Simulation summary

Crystal; Symmetry; Case; Functional; Result; expt.
As₂CoMnSr; I-4m2; biaxially strained by +0.8% in the (001) plane; DFT (LDA); DOS within ~0.2 eV of E_F 0.584 states/eV per atom; -
O₆SnSr₂Ti; I4/m; -; LDA+U; average volume per atom 12 Å3/atom; -
As₂HgO₆; P-31m; biaxially strained by +2.25% in the (0001) plane; r2SCAN+rVV10; average volume per atom 12 Å3/atom; unstrained As2HgO6 (P-31m): volume = 11.28 Å³/atom (293 K, diffraction)
S₅Se₃Sn₄; Pm; Pm configuration, 54% heteroatomic pairs; r2SCAN+D3(BJ); calculated electronic band gap 1.0 eV; SnS1.25Se0.75 (alloy, P-3m1): optical gap = 1.71 eV (300 K, piezoreflectance)
B1 INa; -; uniaxial strain ε = -1.5% along [111]; DFT-PBEsol; calculated electronic band gap 3.5 eV; unstrained INa (Fm-3m): band gap = 5.9 eV
Al3InP4; P-43m; -0.5% biaxial strain in the (001) plane; DFT-PBEsol; "harmonic mean of the directional hole effective masses 0.358 m_e; elastic strain energy 0.404 meV per atom; half-trace of the in-plane stress tensor (compression negative) -0.583 GPa"; -
trigonal Te; P3₂21; -; PET-OMat-S (machine-learned potential); lowest ω_opt(Γ) (< 0 if imaginary) 78.66 1/cm; -
SnHfO4; Cmmm; on the lattice of SnGeO4; DFT-PBE; total (electronic + ionic) dielectric constant 16; -